Crystal; Space group; System; Theory; Remark; Result; experimental value
rock-salt zirconium carbide; Fm-3m, No. 225; -; PET-MAD-S 1.6 (machine-learned potential); -; average volume per atom 13.2 Å^3/atom; volume 12.98 Å³/atom (298 K, diffraction)
TiNbAlC; P-6m2, No. 187; (11-20) face, 7.7 Å thin film; r²SCAN; doubtful: it includes the strain energy of another functional's geometry; E_surf 2.67 J m-2; -
SiGe; Iba2; neutral Ge-on-Si antisite, 32-atom cell; GGA-PBEsol; -; density of states within about 0.4 eV of the Fermi energy 0.199 states/eV per atom; -
ZrTiO4; P21212; -; optB88-vdW; -; average volume per atom 11.6 Å^3/atom; -
W3Mo4; R3m, No. 160; Ta_W (next to 4 Mo and 4 W), on 1 of 12 sublattice sites; TPSS; -; density of states within about 0.4 eV of the Fermi energy 0.528 states/eV per atom; -
wurtzite aluminum nitride; -; -; LDA; -; "computed largest spacing between adjacent energy levels near the Fermi level 4.362 eV; computed HOMO-LUMO energy gap ΔE_HL 4.362 eV"; band gap 6.2 eV (2H, direct)
SbAsP2; P1; sheet, 1 layer; r2SCAN+D3(BJ); doubtful; E_vac − E_CBM 3.27 eV; -
Sc3InN4; R-3m; (11-20) surface, 4.9 Å film; LDA; doubtful: it includes the strain energy of another functional's geometry; E_surf 3.00 J m-2; -
magnesium metagermanate; C2/m, No. 12; -; GGA-PBEsol; -; "mean high-frequency relative permittivity 3.426; directionally averaged long-wavelength refractive index 1.851"; MgGeO3 (phase not stated): refractive index 1.741 (at 589 nm, least principal value)
ordered In0.75Al0.25As; Cm, No. 8; (0 1 0) face, 4.2 Å thin film; HSE06@PBE; -; computed direct band gap 2.349 eV; -
SnGe2N4; Imma, No. 74; -; HSE06@PBE; -; computed band gap 1.86 eV; -
ordered Ga0.4Sc0.6N; C2/m, No. 12; -; HSEsol; -; computed band gap 2.17 eV; -
Bi2Sb2Se3TeS2; Pm, No. 6; -; PBE+D3(BJ); -; "cell parameter a 7.045 Å; lattice parameter b 4.071 Å; cell length c 9.794 Å; crystal density 6.638 g/cm³; avg. NN distance r_NN 2.817 Å; lattice parameter β (conventional cell) 103.8 °"; -
GeSb2Te4; R-3m; neutral Ge vacancy, 28-atom cell; r²SCAN; -; density of states within about 0.4 eV of the Fermi energy 0.411 states/eV per atom; -
LiMg2; R32; (10-10) surface, 9.5 Å film; LDA; doubtful; density of states within about 0.2 eV of the Fermi energy 0.469 states/eV per atom; -
Ga4PAs2Sb; Cm, No. 8; (0 1 0) face, 4.1 Å thin film; GGA-PBE; -; E_vac − E_CBM 3.75 eV; -
PdSe2; Pa-3; (100) surface, 9.5 Å film; PW91; -; density of states within about 0.2 eV of the Fermi energy 0.409 states/eV per atom; -
ordered RuGe0.5Si0.5; P21, No. 4; (0 0 1) face, 9.5 Å thin film; GGA-PBEsol; -; workfunction 4.63 eV; -
α-tin; Fd-3m, No. 227; (1 1 0) face, film thickness: 14.1 Å, termination: H; LDA; doubtful; density of states within about 0.2 eV of the Fermi energy 0.017 states/eV per atom; -
TaNbTi6Si8; Fmmm; -; GGA-PBE; -; mean Ta–neighbor distance (12 nearest neighbors) 2.800 Å; -
β-Ti3Au; -; -; LAK; -; density of states within about 0.4 eV of the Fermi energy 0.976 states/eV per atom; -
Si7C; P-43m, No. 215; -; Tersoff (force field); -; "polycrystalline transverse sound velocity 5.254 km/s; Debye temperature Θ_D from the average sound velocity 677.2 K"; -
CoAg; R-3m; (11-20) surface, 6.8 Å film; WC; -; total magnetic moment per atom 0.91 μ_B/atom; -
sinoite (disilicon dinitride oxide); -; Cu_i^×, 30-atom supercell, referenced to the pure elements; SevenNet-l3i5 (machine-learned potential); -; formation enthalpy 2.81 eV; -
CsCuO; Cmcm, No. 63; (1 0 0) face, 11.8 Å thin film; GGA-PBEsol; -; E_vac − E_CBM 1.44 eV; -
PbCl2-type barium iodide; -; (0 0 1) face, 21.1 Å thin film; PBE+D3; -; E_vac − E_CBM 1.76 eV; -
tin dioxide; P3221, No. 154; -; r²SCAN; -; "cell parameter a 5.275 Å; cell length c 6.246 Å"; -
MgZnGe2O6; R3, No. 146; -; r²SCAN; -; "hole conductivity effective mass (directional harmonic mean) 2.279 mₑ; highest Γ-point phonon frequency of the simulation cell 710.0 1/cm"; -
InAlS3; R-3; -; GGA-PBE; -; "C13 46.74 GPa; C33 134.8 GPa; C44 24.46 GPa; Poisson's ratio (Voigt–Reuss–Hill average) 0.323; speed of sound (longitudinal, polycrystalline) 5.637 km/s; polycrystalline transverse sound velocity 2.885 km/s"; -
TaIrS4; Pmn21, No. 31; freestanding sheet, 1L; PBE0@PBE; -; E_vac − E_CBM 4.68 eV; -
TaNbRu2; P4/mmm; (110) surface, 6.4 Å film; GGA-PBEsol; -; workfunction 4.69 eV; -
PdSeS; Pca21, No. 29; V_Pd^×, 24-atom supercell, referenced to the pure elements; GGA-PBE; doubtful: it relaxed to a cell whose proportions differ from the given one's by over 8%; formation enthalpy 1.92 eV; -